Formula, Symmetry, Case, lab value, Functional, Result
NbRu2Ir, P4/mmm, -, -, DFT (PBEsol), cell length a 3.864 angstrom; lattice parameter c 3.852 angstrom; mass density 14.07 g/cm³; average nearest-neighbour interatomic distance 2.728 angstrom
tetragonal BaO2, I4/mmm, under an applied pressure of 2.5 GPa, "BaO2 (I4/mmm) at ambient pressure: a = 3.807, c = 6.83 Å; BaO2 (tetragonal, I4/mmm) at ambient pressure: density 5.43 g/cm³", DFT (PBEsol), cell length a 3.739 angstrom; mass density 6.023 g/cm³; average nearest-neighbour interatomic distance 1.851 angstrom; shortest O nearest-neighbour distance 1.474 angstrom; maximum distance from O to its first-shell neighbors 1.474 angstrom; ΔV/V0 -2.881 %
A15 V3Ir, Pm-3n, -, a = 4.785 Å (Cr3Si type), DFT (r2SCAN), cell length a 4.761 angstrom; mass density 10.62 g/cm³; average nearest-neighbour interatomic distance 2.451 angstrom
Ti3MoAl2N2, P3m1, -, -, DFT (PBEsol), cell length a 2.967 angstrom; lattice parameter c 13.47 angstrom; mass density 5.199 g/cm³; average nearest-neighbour interatomic distance 2.243 angstrom
rock-salt KCl, -, -, "a = 6.278 Å (NaCl structure), density 1.98 g/cm³ (specific gravity)", DFT (PBEsol), cell length a 6.247 angstrom; mass density 2.031 g/cm³; average nearest-neighbour interatomic distance 3.124 angstrom; mean Cl–neighbor distance (6 nearest neighbors) 3.124 angstrom
diamond cubic Si, Fd-3m, -, "a = 5.431 Å (crystalline), density 2.35 g/cm³ (diamond structure)", DFT (r2SCAN), cell length a 5.440 angstrom; mass density 2.318 g/cm³; average nearest-neighbour interatomic distance 2.356 angstrom; shortest distance between silicon and a neighbouring atom 2.356 angstrom
inverse perovskite Sc3InN, -, -, a = 4.45 Å (powder), DFT (PBEsol), cell length a 4.416 angstrom; mass density 5.085 g/cm³; average nearest-neighbour interatomic distance 2.391 angstrom
Ba, Fm-3m, -, "Ba (Im-3m): density 3.6 g/cm³ (298 K, from structural data)", DFT (PBEsol), cell length a 6.158 angstrom; mass density 3.906 g/cm³; average nearest-neighbour interatomic distance 4.355 angstrom